First-principles data

Rb₂RaO₂ [P2₁/c] / r²SCAN+rVV10 / volume: 25.9 Å³ per atom
Cs3AgTe2O8 [P-3m1] / r²SCAN / volume: 20.9 Å³ per atom
Mn2(PO4)Cl [Pna21] / r²SCAN+U / volume: 14.2 Å³ per atom [measured: volume = 14.10 Å³/atom (diffraction)]
Ba₂Pd₃In [R3̄m] / r²SCAN / volume: 23.7 Å³ per atom
SrSi [Cmcm] / r²SCAN / volume: 27.8 Å³ per atom
Fr₃Sn₂Br₇ [I4/mmm] / r²SCAN+rVV10 / volume: 41.2 Å³ per atom
NiRhSi₄ [R3̄m] / r²SCAN / volume: 14.0 Å³ per atom
Pb₃Bi₂O₈ [C2/m] / r²SCAN / volume: 17.1 Å³ per atom
Bi₂CuTiS₅ [Cmc2₁] / r²SCAN+rVV10 / volume: 20.4 Å³ per atom
Sc2Pd3Au3 [R32] / r²SCAN / volume: 17.3 Å³ per atom
Zr2CrPd [P4/mmm] / r²SCAN / volume: 18.1 Å³ per atom
Na₂CeInSe₄ [P2/m] / r²SCAN+rVV10 / volume: 25.6 Å³ per atom
Fr₄AmO₄ [C2/m] / r²SCAN+rVV10 / volume: 25.7 Å³ per atom
Ta₁₄WFe [Cmmm] / r²SCAN / volume: 17.5 Å³ per atom
AgNb3O8 [P21/c] / r²SCAN / volume: 12.6 Å³ per atom [measured: AgNb3O8 (Ibam): volume = 11.16 Å³/atom (diffraction)]
UZr4N5 [I4/m] / r²SCAN / volume: 12.5 Å³ per atom
MgRu₆P₄ [P6̄m2] / r²SCAN / volume: 13.6 Å³ per atom
La₃MgAg₄ [P4/mmm] / r²SCAN / volume: 25.6 Å³ per atom
CmSiBO₅ [P3₁] / r²SCAN / volume: 11.1 Å³ per atom
ZrCu₉ [C2/m] / r²SCAN / volume: 12.6 Å³ per atom
Y₃Ru₂Ag [P4/mmm] / r²SCAN / volume: 21.0 Å³ per atom
SrLa₂Rh₉ [R3̄m] / r²SCAN / volume: 18.1 Å³ per atom
Sr2RhGa [R3m] / r²SCAN+rVV10 / volume: 32.4 Å³ per atom
SrAgBiTe3 [P21/m] / r²SCAN+rVV10 / volume: 32.3 Å³ per atom
MoRh₂Pt₆ [P4₂/mnm] / r²SCAN / volume: 14.9 Å³ per atom
CaRh₂IrGa₄ [R3̄m] / r²SCAN / volume: 16.9 Å³ per atom
Ca2AgAl6 [C2/m] / r²SCAN / volume: 20.2 Å³ per atom
Ra2ZnTeO6 [Fm-3m] / r²SCAN / volume: 14.2 Å³ per atom
W₃RhB₃ [Cmcm] / r²SCAN / volume: 10.9 Å³ per atom
YAcWO₆ [P312] / r²SCAN / volume: 15.5 Å³ per atom
SrCa₂ [Cmcm] / r²SCAN / volume: 47.3 Å³ per atom
Cs₃Be₂PaO₆ [P3̄m1] / r²SCAN / volume: 18.6 Å³ per atom